According to r2SCAN, CMo12 (space group P4/nmm) has a net magnetization of 0.00 μ_B/atom.
At the r2SCAN level, P8Sn5Zn2 (space group P-42m) shows an atomic volume of 23.9 Å³/atom.
At the r2SCAN level, a (0001) slab of BBe8Cl3F16 (space group P6/m) shows a specific surface energy of 0.01 J/m^2.
At the r2SCAN level, C2N3TiZr4 (space group C2/m) shows an atomic volume of 12.0 Å³/atom.
According to a hybrid's calculation of manganese's light (HSE06 ΔSCF on r2SCAN+U's structure, scaled to measurement), CaInLaO6Sn (space group Pc) has an emission energy E_em of Mn²⁺ of 1.95 eV.
At the r2SCAN+rVV10 level, Br3NTb2 (space group C2/m) shows a volumetric mass density of 6.22 g cm⁻³ and an energy relative to competing phases of 10 meV per atom.
According to r2SCAN, CdTaTiW3 (space group P4/nmm) has a volumetric mass density of 14.44 g cm⁻³, an energy relative to competing phases of 32 meV per atom, an atomisation energy per atom of 6.33 eV per atom and a total DOS at the Fermi energy of 0.50 per eV per atom.
According to r2SCAN, GeLi2Mg (space group F-43m) has an enthalpy of formation of -0.37 eV per atom.
At the HSE06 level, Zn2GaO2(BO3) (space group Pbam) shows a calculated band-gap energy of 4.47 eV.
At the GW (G0W0@r2SCAN) level, BaAu2O4 (space group I41/a) (start: r²SCAN) shows a calculated band-gap energy of 3.25 eV.
According to r2SCANh, O47SSn16Zn16 (space group P1) has an atomic volume of 11.3 Å³/atom.
At the r2SCAN level, C3Ti4 (space group Pm-3m) shows a volumetric mass density of 4.74 g cm⁻³, an energy relative to competing phases of 127 meV per atom, an atomisation energy per atom of 6.76 eV per atom and a total DOS at the Fermi energy of 0.17 per eV per atom.
According to r2SCAN, C14 Laves phase ScTc2 has a volumetric mass density of 7.95 g cm⁻³, an energy relative to competing phases of -109 meV per atom, an atomisation energy per atom of 5.84 eV per atom and a total DOS at the Fermi energy of 1.05 per eV per atom.
According to r2SCAN, Cr2Si7Ti2Zn (space group C2/c) has a shear modulus of 108 GPa and an elastic modulus (E) of 256 GPa.
According to r2SCAN, GePt2 (space group I4/mmm) has a shear modulus of 57 GPa and an elastic modulus (E) of 155 GPa.
At the r2SCAN+rVV10 level, CuGe8Sc15Se32 (space group C2/m) shows an atomic volume of 25.0 Å³/atom.
At the r2SCAN+rVV10 level, GeI3In (space group Pnma) shows a net magnetization of 0.00 μ_B/atom.
According to HSE06+MBD-FI, HfTe3 (space group P21/m) (scheme: MBD-FI, parts: layers) has an exfoliation energy at the HSE06+MBD-FI level of 24.2 meV Å⁻².
According to r2SCAN, TbGa3 (space group Pm-3m) has a K_0 of 75 GPa.
According to r2SCAN, Au3Cu5Te (space group Cmcm) has a net magnetization of 0.00 μ_B/atom.
At the r2SCAN+rVV10 level, a (0001) slab of AcCu3 (space group R-3m) shows a specific surface energy of 1.24 J/m^2.
At the HSE06 level, GaIn2O5Tl (space group P6_3/mmc) shows a calculated minimum direct band gap of 2.58 eV.
According to r2SCAN+rVV10, Ba6O2Sn (space group C2/m) has a volumetric mass density of 4.39 g cm⁻³, an energy relative to competing phases of 110 meV per atom, an atomisation energy per atom of 3.95 eV per atom and a total DOS at the Fermi energy of 0.38 per eV per atom.
At the BEEF-vdW against the same mixture level, Al2PbS3 (space group P-3m1) (compare: mixture) shows a reaction energy for formation from competing phases with the BEEF-vdW functional of 38 meV per atom.